First-principles data

Task: estimate the GFN1-xTB (tight binding) result for Si7C in P-43m (-3% biaxial strain in the (001) plane).
Answer: density of states within about 0.2 eV of the Fermi energy 0.206 states/eV per atom, strain energy Es 17.25 meV/atom and average in-plane stress (σxx + σyy)/2 (tensile > 0) -4.840 GPa

Task: estimate the DFT-PBEsol result for NiSi2 in No. 225 (-4.5% axial strain in the [001] direction).
Answer: density of states within about 0.2 eV of the Fermi energy 0.290 states/eV per atom, mean magnitude of the group velocity on the Fermi surface 6.518 10⁵ m/s, strain energy Es 6.470 meV/atom and uniaxial tensile stress (negative in compression) -3.859 GPa

Task: estimate the DFT-PBE result for HfO4Zr in No. 88.
Answer: volume per atom 11.4 A^3/atom

Task: estimate the r2SCAN+rVV10 result for AuO2 in Fmmm (-1.5% biaxial strain in the (001) plane).
Answer: density of states within about 0.2 eV of the Fermi energy 0.755 states/eV per atom, mean magnitude of the group velocity on the Fermi surface 2.515 10⁵ m/s, strain energy Es 4.490 meV/atom and average in-plane stress (σxx + σyy)/2 (tensile > 0) -2.936 GPa

Task: estimate the PET-OMAD-S (machine-learned potential) result for BiLiPdRh in No. 216.
Answer: volume per atom 16.0 A^3/atom

Task: estimate the DFT-PBEsol result for Co3Ni2Pt3 in No. 160.
Answer: magnetic moment per atom 0.94 μB per atom

Task: estimate the DFT-PBE result for Sc3Al2InN6 in C2/m.
Answer: electron effective mass m* 0.28 m_0

Task: estimate the LAK result for Co3Ir3MoTi in No. 115 ((001) in-plane biaxial strain of +2%).
Answer: volume per atom 13.6 A^3/atom

Task: estimate the DFT-PBEsol result for rock-salt PSc.
Answer: ρ_calc 3.487 g/cm³, mean NN distance 2.625 Å, unit cell dimension a 5.249 Å and ⟨d⟩ from the P site to its 6 NNs 2.625 Å
As measured, it has a density of 3.28 g/cm³ (X-ray) and a = 5.313 Å (NaCl type, powder).

Task: estimate the DFT-PBE result for Ge2HfO8Si in No. 47.
Answer: bulk modulus 209 GPa

Q: What does optB86b-vdW give for BMo2PW2 in No. 4?
A: The density of states within about 0.4 eV of the Fermi energy is 0.548 states/eV per atom.

Q: What does CHGNet 0.3.0 (machine-learned potential) give for Cd4HgSe5 in No. 156 ((0001) in-plane biaxial strain of +2.4%)?
A: The volume per atom is 30.7 A^3/atom.

Q: What does revPBE give for CCrNTi in No. 160 (remark: not the ground state)?
A: The density of states within about 0.2 eV of the Fermi energy is 0.664 states/eV per atom, the mean magnitude of the group velocity on the Fermi surface is 2.694 10⁵ m/s, the DOS spin polarization near EF is 43.29 % and the largest local magnetic moment (spin contribution) is 1.819 Bohr magnetons.

Task: estimate the DFT-PBE result for LuO6Sc2Y in No. 155.
Answer: electron effective mass m* 0.54 m_0

Q: What does SevenNet-0 (machine-learned potential) give for Cu4Na2S3 in No. 12 ((010) in-plane biaxial strain of -2.4%)?
A: The strain energy Es is 4.330 meV/atom and the average in-plane stress (σxx + σyy)/2 (tensile > 0) is -1.746 GPa.

Task: estimate the DFT-PBEsol result for α-GeTe.
Answer: formation energy per atom -0.14 eV atom⁻¹
Experimentally, it has a formation enthalpy of -33.5 kJ/mol.

Q: What does DFT (LDA) give for GeSi5Sn2 in No. 111?
A: The C33 is 129.1 GPa, the C44 is 62.09 GPa, the polycrystalline Poisson's ratio ν (Hill average) is 0.228, the empirically estimated Vickers hardness is 7.730 GPa, the longitudinal acoustic velocity (polycrystalline average) is 5.953 km s⁻¹ and the polycrystalline transverse sound velocity is 3.535 km s⁻¹.

Q: What does MACE-MPA-0 (machine-learned potential) give for GeMgN2 in No. 160?
A: The C44 is 46.62 GPa.

Q: What does DFT-PBEsol give for AgAlFeNi in No. 216 (in the unit cell of RuFeNiAl)?
A: The density of states within about 0.2 eV of the Fermi energy is 0.793 states/eV per atom, the mean magnitude of the group velocity on the Fermi surface is 3.354 10⁵ m/s, the DOS spin polarization near EF is -56.43 % and the largest local magnetic moment (spin contribution) is 2.622 Bohr magnetons.

Task: estimate the DFT-PBE result for Ir6Nb4V2Zn in No. 166.
Answer: largest local magnetic moment (spin contribution) 0.000 Bohr magnetons

Task: estimate the DFT-PBE result for CoNi3Si8 in Cmmm (-1% uniaxial strain along [001]).
Answer: largest Si–ligand distance in the first coordination shell 2.727 Å and mean strain normal to the load axis 0.298 %

Q: What does DFT-PBE give for Lu2O5Si in No. 14 ((001) in-plane biaxial strain of -1.5%)?
A: The calculated electronic band gap is 4.63 eV.
Measurements on unstrained Lu2O5Si (C2/c) find an optical gap of 6.6 eV (8 K).

Q: What does DFT-PBEsol give for In in No. 139?
A: The C44 is 12.97 GPa.
As measured, it has a C44 of 6.6 GPa (tetragonal).

Q: What does SCAN give for ZrWSi in P3m1?
A: The volume per atom is 17.9 A^3/atom.

Q: What does PET-OMat-S (machine-learned potential) give for Co6Ge4Si2Ti in No. 187 (remark: without LO-TO splitting)?
A: The maximum zone-center phonon frequency (no LO-TO splitting) is 435 cm⁻¹.

Q: What does AM05 give for CaF2-type CoSi2 ((001) in-plane biaxial strain of -1.5%)?
A: The calculated electronic band gap is 0.00 eV.

Task: estimate the DFT-PBE result for Ca2O8TeW in No. 82.
Answer: electron effective mass m* 1.13 m_0

Q: What does TPSS give for Sc2InGaO6 in P-6m2?
A: The volume per atom is 12.2 A^3/atom.

Q: What does WC give for Au3Cu5Sn8 in No. 6 (under uniaxial strain of +3% in the [001] direction, other dimensions fixed)?
A: The calculated electronic band gap is 0.00 eV.

Task: estimate the DFT-PBE result for Ge2HfO8Zr in No. 115.
Answer: ρ_calc 6.870 g/cm³, mean NN distance 1.958 Å, unit cell dimension a 3.461 Å, c lattice constant 10.96 Å and ⟨d⟩ from the Ge site to its 4 NNs 1.931 Å

Task: estimate the DFT-PBEsol result for GeN4Si2 in No. 1 (+0.5% axial strain in the [010] direction).
Answer: unit cell dimension a 5.730 Å, b 7.938 Å, c lattice constant 7.932 Å, ρ_calc 3.930 g/cm³, mean NN distance 1.748 Å and shortest N nearest-neighbour distance 1.707 Å

Q: What does HSEsol give for ScInN2 in P4/mmm (-3% uniaxial strain along [110], other dimensions held)?
A: The calculated direct band gap is 2.164 eV.